DFT results

With GGA-PBE, we obtain for the cesium thallium tin fluoride CsTlSnF6 [No. 156] a mass per unit volume of 4.860 g/cc, an average nearest-neighbor distance ⟨dNN⟩ of 2.212 Å, a lattice parameter along the a axis of 6.340 Å, a cell parameter along the c axis of 5.595 Å, an average nearest-neighbor distance around Tl (CN = 12) of 3.227 Å and an average nearest-neighbor distance around Cs (CN = 12) of 3.386 Å.
With DFT-LDA, we obtain for the (010) face of Ni-Sn-Bi compound Ni3Sn3Bi [No. 8] (10.2 Å film) (remark: doubtful: it includes the strain energy of another functional's geometry) a surface energy per unit area of 1.2 J m⁻².
Calculations on the potassium tantalum niobium sulfide K4TaNb3S12 [No. 160] with MS2 (remark: doubtful: the cell and its end members may not have kept one structure) yield an alloy formation enthalpy from the R3m parent compounds KNbS3 and KTaS3 of -0.211 meV per atom.
With DFT-LDA, we obtain for the (11-20) face of cadmium zinc sulfide CdZnS2 [No. 160] (3.9 Å film) (remark: doubtful: it includes the strain energy of another functional's geometry) a surface energy per unit area of 0.5 J m⁻².
Calculations on a selenium-on-iodine substitution (site 2 of 2) in β-bismuth monoiodide [No. 12] (1 in 12) with r2SCAN+D3(BJ) (remark: doubtful) yield a net spin magnetisation per cell of 0.000 μB and a max. atomic spin moment ms of 0.000 μB.
Calculations on a two-dimensional structure of rhombohedral germanium monoselenide (2 layers) with HSE06@PBE (remark: doubtful) yield an ionization potential (IP) of 5.8 eV. Experimentally, GeSe (orthorhombic (GeS-type, Pnma)) has an ionisation energy of 5.47 eV (photoemission).
Calculations on neutral antisite silicon on the chromium sublattice in chromium disilicide [No. 181] (27-atom cell, Cr-rich) with GGA-PBEsol (remark: doubtful: it includes the strain energy of another functional's geometry) yield a ΔEf of 5.2 eV.
Calculations on S substituting for Br in Th2N2BrCl [P21/m] (1 in 4) with MACE-MPA-0 (machine-learned potential) yield an energy of substitution of 0.7 eV.